Task: estimate the PET-OMat-S (machine-learned potential) result for a (112̄0)-oriented Ag₅Cu₃ surface (space group R3m, rhombohedral) (d_slab = 4.2 Å).
Answer: surface energy 1.03 J/m2

Q: What does GGA-PBEsol give for a (112̄0)-oriented Ru₃Ir₂Ni surface (space group P3m1, trigonal) (d_slab = 5.4 Å)?
A: The work function is 4.77 eV.

Task: estimate the r²SCAN result for a Zn dopant on a Ga site in lacunar spinel Mo₄GaSe₈ (substituted fraction x = 1/4).
Answer: density of states within about 0.4 eV of the Fermi level 0.403 states/eV per atom, spin polarisation near the Fermi level -38.08 %, net spin moment of the cell 5 μB and largest spin moment on one atom 0.284 μB

Task: estimate the HSE result for YSO (space group Cmce, orthorhombic).
Answer: calculated widest gap near the Fermi level 2.166 eV and calculated gap between filled and empty levels 2.166 eV

Q: What does GGA-PBEsol give for a neutral interstitial F atom in HgZn₃Te₄ (space group Pmm2, orthorhombic) (32-atom host supercell, chemical potentials taken from the elemental phases)?
A: The formation energy is -1.90 eV.

Task: estimate the LDA result for a two-dimensional structure of AlAsSiS (space group P3m1, trigonal) (3 monolayers).
Answer: hole mass (harmonic mean over directions) 0.179 m_e

Q: What does LDA give for the (110) surface of Nb3Cr (space group Fm-3m) (9.0 Å film)?
A: The work function is 4.67 eV.

Task: estimate the r²SCAN result for a N dopant on an O site (site 2 of 7) in Li₂Ti₆O₁₃ (space group C2/m, monoclinic) (3.85% N substitution).
Answer: calculated widest gap near the Fermi level 1.828 eV and calculated gap between filled and empty levels 1.079 eV
Measurements on undoped Li2Ti6O13 (C2/m) find a band gap of 3.52 eV (powder).